Q: What does DFT-HSE06 give for MgCdTe₂ (Cm, #8) (Cm order with 54% unlike pairs)?
A: The calculated bandgap is 2.28 eV.

Task: estimate the revPBE0 result for Cs₄Ag₂PAs (Amm2, #38) (+0.8% biaxial strain in the (100) plane).
Answer: calculated bandgap 2.40 eV

Q: What does evGW@r2SCAN give for Hf₂ZrSnS₈ (P1, #1)?
A: The calculated bandgap is 1.82 eV.

Q: What does evGW0@r2SCAN give for Ba₂BiBr (R-3m, #166)?
A: The calculated bandgap is 1.81 eV.

Q: What does WC give for YPt₂Ge₂ (P4/nmm, #129) (at 12 GPa)?
A: The calculated bandgap is 0.00 eV.

Q: What does HSE06+D3(BJ) give for HfH₂S₂ (C2/m, #12)?
A: The calculated bandgap is 2.10 eV.

Task: estimate the DSH result for tetragonal scheelite BVO.
Answer: calculated bandgap 4.04 eV

Q: What does DFT-HSE06 give for molybdenum diarsenide (C2/m, #12)?
A: The calculated bandgap is 0.00 eV.
In experiments on it, the band gap is 0 eV (a metal, no gap).

Task: estimate the SG4 result for scheelite-type lutetium orthovanadate (I4₁/a, #88) (+2.4% uniaxial strain along [100], other dimensions held).
Answer: calculated bandgap 2.49 eV
Experiment gives unstrained LuVO4 (I41/amd) a band gap of 3.79 eV (normal-incidence reflectance maximum).

Task: estimate the GW (G₀W₀@PBE) result for CdZnSe₂ (P3m1, #156).
Answer: calculated bandgap 1.58 eV
In experiments on CdZnSe2 (alloy, F-43m), the band gap is 2.1 eV (experimental value quoted from Adachi's 2009 compilation).

Q: What does DFT-HSE06 give for Zr₂N₂O (I4/mmm, #139)?
A: The calculated bandgap is 2.72 eV.

Task: estimate the DFT-HSE06 result for Li₂CrBr₄ (C2/m, #12) (on the lattice of Li2CrCl4).
Answer: calculated bandgap 2.65 eV

Task: estimate the M06-2X result for InGaTeS (Cm, #8) (Cm order with 50% unlike pairs).
Answer: calculated bandgap 3.34 eV

Task: estimate the PBE0 result for Li₂ZnGeTe₄ (I-42m, #121).
Answer: calculated bandgap 1.94 eV

Q: What does r2SCAN0 give for Ga5AlAs4Sb2 (P3m1)?
A: The calculated bandgap is 1.23 eV.

Q: What does DSH give for MgCdSSe (R3m)?
A: The calculated bandgap is 2.83 eV.

Q: What does DFT-HSE06 give for RhTeCl (C2/m)?
A: The calculated bandgap is 1.67 eV.
Measurements on RhTeCl (C2/m) find a band gap of 0.7 eV (295 K, transmission EELS excitation onset).

Task: estimate the WC result for Pb₂CdSnS₄ (P4mm, #99) (+1.5% biaxial strain in the (001) plane).
Answer: calculated bandgap 0.00 eV

Task: estimate the DFT-r2SCAN result for Pd₂Al (P6₃/mmc, #194) (on the lattice of Pd2Pb).
Answer: calculated bandgap 0.00 eV

Task: estimate the mBJ result for C₃H₃IN₂O₃ (P2₁/m, #11) (at 1.5 GPa).
Answer: calculated bandgap 3.16 eV

Q: What does DFT-HSE06 give for ScZr₂Au₃Al₃ (Amm2, #38) (on the lattice of ScZr2Cu3Al3)?
A: The calculated bandgap is 0.00 eV.

Task: estimate the N12 result for wurtzite-derived Mg₂PN₃ (+0.75% uniaxial strain along [001]).
Answer: calculated bandgap 4.02 eV
Measurements on unstrained Mg2PN3 (Cmc21) find an optical gap of 5.0 eV (at an unstated temperature, by diffuse reflectance spectroscopy).

Task: estimate the sX-LDA result for Ga₆NP₄As (P3m1, #156) (at 10 GPa).
Answer: calculated bandgap 0.00 eV

Task: estimate the DFT-r2SCAN result for CaAgGa₆ (P4/mmm, #123) (at 5 GPa).
Answer: calculated bandgap 0.00 eV